First-principles data

Zr₂MnIr₂CuAl₂ [#42] by r2SCAN => cell volume per atom 15.2 Å³ per atom
MnSn₂ [#140], (110) in-plane biaxial strain of +2.4% by PBEsol => electronic DOS in a window of about ±0.2 eV centered on the Fermi energy 0.581 states/eV per atom, degree of spin polarisation around EF -25.07 %, largest atomic spin magnetic moment 2.416 Bohr magnetons, strain energy 12.50 meV per atom, average in-plane stress (σxx + σyy)/2 (tensile > 0) 4.331 GPa; vs lab value: unstrained MnSn2 (tetragonal, I4/mcm): ordered moment 2.3 μB (for Mn, neutron diffraction)
TiV₂Mn [#225] by r2SCAN => Poisson's ratio from the Hill-averaged bulk and shear moduli 0.401, polycrystalline longitudinal sound velocity 6.160 km/s, transverse sound velocity vt of the polycrystalline aggregate 2.506 km/s, θD from the mean sound velocity 359.1 K
Pb₄SSe₂Te [#12], (001) in-plane biaxial strain of -1.5% by HSE06 (remark: doubtful: the step to a band edge, which was taken from another method's bands, may not hold here) => theoretical bandgap energy 0.59 eV
SiF₄ [#15] by LDA => cell volume per atom 12.1 Å³ per atom; vs lab value: SiF4 (I-43m): volume 15.83 Å³/atom (diffraction)
Cu₃RuF₇ [#8] by PBEsol => ΔHf -1.26 eV atom⁻¹
Sr₂GeO₂Te₂ [#12], P = 3 GPa by MGGAC => theoretical bandgap energy 1.33 eV
Rh3IrAl4 [P4/mmm], -1% biaxial strain in the (110) plane by r2SCAN => lattice parameter a 2.976 angstrom, unit-cell edge length c 11.82 angstrom, mass per unit volume 9.659 g cm⁻³, average distance from each atom to its closest neighbor 2.553 angstrom, distance from aluminum to the closest atom in its first coordination shell 2.549 angstrom, maximum distance from Al to its first-shell neighbors 2.599 angstrom